Simulation summary

Pb₃Cd₂O₈ in C2/m, no. 12 was studied in hybrid DFT (HSE06) (remark: doubtful: it includes the strain energy of another functional's geometry), where its E_f equals -0.88 eV atom⁻¹.
ZnMg₅STe₅ in P3m1, no. 156 was studied in PBEsol+U+SOC, where its average electron effective mass equals 0.16 m0.
ZnBaSi in P6₃/mmc, no. 194 (+1.2% biaxial strain in the (10-10) plane) was studied in AM05, where its electronic density of states near the Fermi level (within about 0.2 eV) equals 0.310 states/eV per atom.
Sr2HfBiO6 in P21/c was studied in DFT (r2SCAN), where its atomic volume equals 14.6 Å³ per atom.
Within DFT (r2SCAN), HgCdSn₂Te₄ in P2/m, no. 10 is found to have an atomic volume of 30.5 Å³ per atom.
Within DFT (PBEsol), thortveitite-type copper diarsenate (+1.6% uniaxial strain along [001], other dimensions held) is found to have an electronic density of states near the Fermi level (within about 0.4 eV) of 0.244 states/eV per atom, a spin polarization around the Fermi energy of 1.59 %, a largest atomic spin magnetic moment of 0.551 Bohr magnetons, an E_strained − E_unstrained of 0.841 meV per atom and a uniaxial stress σ (positive in tension) of 1.776 GPa.
Within PET-OMAD-S (machine-learned potential), Cd₄PbS₃Se₂ in I4mm, no. 107 (remark: without LO-TO splitting) is found to have a highest phonon wavenumber at q = 0 (without LO–TO splitting) of 280 cm^-1.
Mn₂YbGe₂ in I4/mmm, no. 139 (-0.8% biaxial strain in the (001) plane) was studied in DFT (PBEsol) (remark: not the ground state), where its atomic volume equals 16.0 Å³ per atom. In the lab, unstrained Mn2YbGe2 (I4/mmm) shows a volume of 17.89 Å³/atom (diffraction).
RbAg3S2 in C2/m was studied in TPSSh, where its calculated minimum direct band gap equals 1.060 eV.
Within hybrid DFT (HSE06), Ta2MnSe4 in C2/m (spins up-up-down) is found to have a magnetic moment of 0.24 Bohr magnetons per atom.
lead(IV) fluoride in I-43m, no. 217 was studied in HSE06+D3 (remark: doubtful: two programs disagree under rev-vdW-DF2), where its calculated bandgap energy equals 2.58 eV.
molybdenum mononitride in I4/mmm, no. 139 (on the lattice of CrN) was studied in DFT-LDA, where its calculated bandgap energy equals 0.00 eV. Experiment gives unstrained MoN (phase not stated) a band gap of 0 eV (a metal, no gap).
Within vdW-DF-cx, In₃S₄ in Cmmm, no. 65 (-2% uniaxial strain along [010]) is found to have an atomic volume of 22.7 Å³ per atom. As measured, unstrained In3S4 (Fd-3m) has a volume of 22.02 Å³/atom (diffraction).
Within WC, K₅H₄Br in R-3m, no. 166 is found to have an absorption edge at α = 10 μm⁻¹ of 3.551 eV, a reflectivity at 589 nm of 8.067 %, a n(589 nm) of 1.793, an Im(ñ) at 589 nm of 0.000, a n(193 nm) of 1.505 and an Im(ñ) at 193 nm of 0.595.
Within evGW0@r2SCAN, ZrSeTe in I2₁2₁2₁, no. 24 (+0.5% uniaxial strain along [010]) is found to have a calculated bandgap energy of 2.34 eV.
Within DFT (PBEsol), O3-NaCoO2 in R-3m (-0.5% uniaxial strain along [1-100]) is found to have an atomic volume of 9.3 Å³ per atom.
titanium(II) chloride in Fmm2, no. 42 was studied in r2SCAN+rVV10, where its atomic volume equals 19.2 Å³ per atom.
Within DFT (r2SCAN), AlIn₄P₄As in R3m, no. 160 (-2% biaxial strain in the (11-20) plane) is found to have a hole conductivity effective mass (directional harmonic mean) of 0.217 m0, an E_strained − E_unstrained of 8.920 meV per atom and an average in-plane normal stress (+ tensile, − compressive) of -2.858 GPa.
Within MACE-MPA-0 (machine-learned potential), PbSi₃ in P-4m2, no. 115 is found to have a C44 of 25.63 GPa, an isotropic Poisson ratio (VRH) of 0.325, an aggregate compressional wave velocity V_P of 4.239 km/s, a v_t (polycrystal) of 2.160 km/s and a Debye temperature Θ_D from the average sound velocity of 246.1 K.
Within DFT (r2SCAN), a sheet of SbTeCl (remark: doubtful) is found to have a valence band maximum below the vacuum level of 5.71 eV.
Within HSE06+D3, ZnAs₂Te in R3m, no. 160 (+1% biaxial strain in the (0001) plane) is found to have a relative change in the (0001) interplanar spacing of -0.621 %.
Within BLYP, YBi₂S₄I in C2/m, no. 12 is found to have a calculated minimum direct band gap of 1.289 eV.
Hg₆Pb₂Se₄Te₃S in Fmm2, no. 42 was studied in DFT (r2SCAN), where its atomic volume equals 33.7 Å³ per atom.
Within DFT (PBEsol), Fe3Cu in Pm-3m is found to have a density of 8.826 g/cm³, a mean nearest-neighbour (NN) spacing of 2.486 Å, a unit cell dimension a of 3.516 Å and a mean Cu-site bond distance (CN = 8) of 2.486 Å.